Computed values

crystal	symmetry	system	method	remark	result	measured
MgZn3O4	Pmc21	-	DFT (PBEsol)	-	computed widest gap near the Fermi level 1.222 eV; computed gap between filled and empty levels 1.222 eV	Mg0.25Zn0.75O (alloy, wurtzite, P63mc): band gap 3.8 eV (film, 300 K, optical absorption)
Rb2ScInBr6	R-3	neutral vacancy on the rubidium sublattice, supercell size: 30 atoms	hybrid DFT (HSE06)	-	computed widest gap near the Fermi level 2.319 eV; computed gap between filled and empty levels 0.710 eV; net spin moment of the cell 1 μB; largest spin moment on one atom 0.370 μB	-
Ga4AlN5	Imm2	O substituting for N (next to 4 Ga), 1 in 25	r²SCAN+D3(BJ)-ATM	-	computed widest gap near the Fermi level 2.421 eV; computed gap between filled and empty levels 0.000 eV	Al0.2Ga0.8N (alloy, P63mc): optical gap 3.88 eV (film, n-type, on sapphire, from transmission cut-off near 320 nm, nominal composition, optical transmission)
Ba2RuO2Se2	C2/m	As substituting for Se, 12.5% As	DFT (r2SCAN)	doubtful: the cells may differ in a second way, such as a distortion that only some of them made, so their differences needn't come from the stated change	computed widest gap near the Fermi level 0.409 eV; computed gap between filled and empty levels 0.409 eV	-
Cd3Hg2Zn2S7	Cm	Al substituting for Hg (site 1 of 2), 1 in 6	WC	-	computed widest gap near the Fermi level 0.432 eV; computed gap between filled and empty levels 0.000 eV	-
Y2Sc2GaN5	R3m	Zr substituting for Sc (site 2 of 2), 1 in 6	hybrid DFT (HSE06)	-	computed widest gap near the Fermi level 1.057 eV; computed gap between filled and empty levels 0.000 eV	-
K2ScSbTe4	P2/m	neutral Sb-on-Sc antisite, 32-atom cell	hybrid DFT (HSE06)	-	computed widest gap near the Fermi level 1.693 eV; computed gap between filled and empty levels 1.693 eV	-
Sr2Ag2SeTeF2	P4mm	yttrium atom occupying a strontium lattice site (site 1 of 2), 1 of 8 replaced	AM05	-	computed widest gap near the Fermi level 0.896 eV; computed gap between filled and empty levels 0.000 eV	-
Cd2ZnS3	P6_3mc	aluminum atom occupying a zinc lattice site, 1 of 6 replaced	hybrid DFT (HSE06)	-	computed widest gap near the Fermi level 1.972 eV; computed gap between filled and empty levels 0.000 eV	-
Si2CN4	Pc	-	DFT (r2SCAN)	-	computed widest gap near the Fermi level 4.919 eV; computed gap between filled and empty levels 4.919 eV	-
wurtzite-derived beryllium silicon nitride	-	sulfur atom occupying a nitrogen lattice site (site 2 of 2), 1 of 32 replaced	hybrid DFT (HSE06)	-	computed widest gap near the Fermi level 3.815 eV; computed gap between filled and empty levels 2.057 eV; net spin moment of the cell 1 μB; largest spin moment on one atom 0.100 μB	-
SrRuP2O8	C2/m	silicon atom occupying a phosphorus lattice site, 1 of 6 replaced	DFT-LDA	-	computed widest gap near the Fermi level 1.014 eV; computed gap between filled and empty levels 0.000 eV	-
Mg6NiO8	Fm-3m	-	hybrid DFT (HSE06)	-	computed widest gap near the Fermi level 3.197 eV; computed gap between filled and empty levels 3.197 eV	-
In2CrMnO6	P1	neutral vacancy on the oxygen sublattice (site 2 of 6), supercell size: 30 atoms	MGGAC	doubtful	computed widest gap near the Fermi level 0.676 eV	-
SeO2	Pmc21	Al substituting for Se (site 2 of 2), 1 in 8	PBEsol+D3	-	computed widest gap near the Fermi level 1.572 eV; computed gap between filled and empty levels 0.958 eV	-
Y3Sc2In2N7	R3m	neutral Y-on-Sc antisite (site 2 of 2), 42-atom cell	r²SCAN0	-	computed widest gap near the Fermi level 2.863 eV; computed gap between filled and empty levels 2.863 eV	-
GaAl2P2Sb	Imm2	tin atom occupying an antimony lattice site, 1 of 5 replaced	hybrid DFT (HSE06)	-	computed widest gap near the Fermi level 1.018 eV; computed gap between filled and empty levels 0.000 eV	-
Zn6S3Se2Te	P3m1	neutral O interstitial, 36-atom cell	B1WC	-	computed widest gap near the Fermi level 1.488 eV; computed gap between filled and empty levels 1.488 eV	-
SiBiTe3	-	neutral Te vacancy in a sheet, 30-atom cell	HISS	-	computed widest gap near the Fermi level 1.575 eV; computed gap between filled and empty levels 1.575 eV	-
Cd2Zn3STe4	Cm	neutral S vacancy, 40-atom cell	r²SCAN+D4	-	computed widest gap near the Fermi level 1.387 eV; computed gap between filled and empty levels 1.387 eV	-
ordered Mg0.5Cd0.5Te	R3m	-	hybrid DFT (HSE06)	-	computed widest gap near the Fermi level 2.089 eV; computed gap between filled and empty levels 2.089 eV	-
ordered Ge0.75Si0.25	P3m1	-	GAM	-	computed widest gap near the Fermi level 0.468 eV; computed gap between filled and empty levels 0.468 eV	-
ordered ZnS0.5Te0.5	P3m1	-	r²SCAN+D3(BJ)-ATM	-	computed widest gap near the Fermi level 0.800 eV; computed gap between filled and empty levels 0.800 eV	ZnS0.5Te0.5 (alloy): band gap 2.36 eV
Hg6S5Te	C2	chlorine atom occupying a sulfur lattice site (site 3 of 3), 1 of 15 replaced	HSE06+D3(BJ)	doubtful	computed widest gap near the Fermi level 0.780 eV	-
delafossite CuInO2	R-3m	W substituting for Cu, 1 in 7	hybrid DFT (HSE06)	doubtful: the run may have ended in a false, metastable or unconverged electronic or spin state	computed widest gap near the Fermi level 0.647 eV; computed gap between filled and empty levels 0.647 eV; net spin moment of the cell 1 μB; largest spin moment on one atom 0.618 μB	-
molybdic anhydride	P1	neutral vacancy on the molybdenum sublattice (site 3 of 4), supercell size: 32 atoms	DD-r²SCANH	-	computed widest gap near the Fermi level 2.840 eV; computed gap between filled and empty levels 2.840 eV; net spin moment of the cell 4 μB; largest spin moment on one atom 1.447 μB	undoped MoO3 (Pnma): band gap 2.8 eV (powder, diffuse reflectance)
MgZn2S3	I-4m2	-	HSE06@PBE	-	computed widest gap near the Fermi level 3.599 eV; computed gap between filled and empty levels 3.599 eV	-
pyrochlore calcium pyroantimonate	-	germanium atom occupying an antimony lattice site, 1 of 8 replaced	HISS	-	computed widest gap near the Fermi level 2.245 eV; computed gap between filled and empty levels 0.000 eV; net spin moment of the cell 1 μB; largest spin moment on one atom 0.251 μB	undoped Ca2Sb2O7 (Imma): band gap 4.02 eV
Ba3Mg2Cu2Sb4	P-3m1	strontium atom occupying a barium lattice site (12-fold site), 1 of 12 replaced	hybrid DFT (HSE06)	-	computed widest gap near the Fermi level 0.745 eV; computed gap between filled and empty levels 0.745 eV	-
chalcopyrite magnesium silicon arsenide	-	-	MS-PBEl	-	computed widest gap near the Fermi level 1.568 eV; computed gap between filled and empty levels 1.568 eV	optical gap 1.83 eV (at an unstated temperature)
BaCuSi2P3	P2_1/m	-	hybrid DFT (HSE06)	-	computed widest gap near the Fermi level 1.189 eV; computed gap between filled and empty levels 1.189 eV	-
In5GaSe3S3	P3m1	-	DD-r²SCANH+SOC	-	computed widest gap near the Fermi level 1.808 eV; computed gap between filled and empty levels 1.808 eV	-